Q: What does HSE give for tetragonal spinel LiZnNbO4 (P4322)?
A: The calculated energy band gap is 4.64 eV.

Task: estimate the the study of a defect (r²SCAN+rVV10, against HSE06's band edges) result for interstitial Mg in BiIn3S4 (Cc).
Answer: formation energy of the defect with the Fermi level at mid-gap, under growth conditions that favour it 0.76 eV and ΔEf of the interstitial (EF at mid-gap, μ of the pure element) -1.72 eV

Task: estimate the r²SCAN+rVV10 result for Tl₂Mg(CO₃)₂ (R3̄m).
Answer: theoretical density 6.20 g/cm³, energy relative to competing phases 9 meV/atom and atomization energy per atom 5.24 eV atom⁻¹

Task: estimate the a hydrogen-like model (on r²SCAN's band mass) result for an Al substitutional on Ge in ordered Sn₀.₂₅Ge₀.₅Si₀.₂₅ (I4̄2d) (remark: a hydrogen-like estimate).
Answer: acceptor transition level relative to the valence band maximum 0.01 eV and min(ET − EV, EC − ET) for the deepest defect level 0.01 eV

Task: estimate the r²SCAN+rVV10 result for Hf₆RuMo₁₁O₄₈ (Cm).
Answer: theoretical density 5.03 g/cm³, energy relative to competing phases 38 meV/atom and atomization energy per atom 6.25 eV atom⁻¹

Task: estimate the an estimate of Ce³⁺'s light (PBEsol ΔSCF and a learned potential's force constants) result for BaGa₂I₆ (R3).
Answer: estimated ΔE_Stokes(Ce³⁺) 0.37 eV and estimated bandwidth of each component of the Ce³⁺ emission doublet at 300 K 232 meV

Q: What does r²SCAN+rVV10 give for Li2BeSiO4 (Pc)?
A: The splitting between the lowest and next conduction bands at the conduction band minimum is 2.66 eV, the minimum VB1–VB2 splitting over states near the VBM is 0.00 eV, the effective hole mass mh* along the direction of smallest mass is 1.89 m0, the hole effective mass in the heaviest direction is 7.59 m0, the depth of the highest opposite-spin valence state below the valence band maximum is 0.00 eV and the splitting between the top two valence bands at the VBM is 0.08 eV.

Task: estimate the r²SCAN result for the (001) surface plane of MgNiAl₄ (Pmma) (no spin).
Answer: γ_surf 1.20 J/m2

Q: What does r²SCAN give for Hf3NbFe8 (P3m1)?
A: The average volume per atom is 14.3 Å³/atom.

Q: What does r²SCAN+U give for Ni₇SnGe₁₂O₃₂ (Cm) (remark: the magnetic order is undecided)?
A: The largest atom-resolved magnetic moment is 1.70 μ_B, the μ0M is 0.04 T and the energy advantage of parallel spin alignment over the best alternative arrangement is -1 meV per magnetic atom.

Q: What does r²SCAN give for F at an interstitial site in C54-titanium disilicide?
A: The Eb of one added F atom is 0.30 eV, the relaxation volume of one F interstitial is 15.2 Å3 and the total magnetic moment of the cell with one extra F atom relative to the pristine cell is 0.00 μ_B.

Q: What does G0W0@r²SCAN, with the vacuum from r²SCAN give for the (20-1) surface of Ra3V4O13 (C2/c)?
A: The IP (G0W0) is 8.85 eV and the electron affinity χ at the G_0W_0 level is 3.34 eV.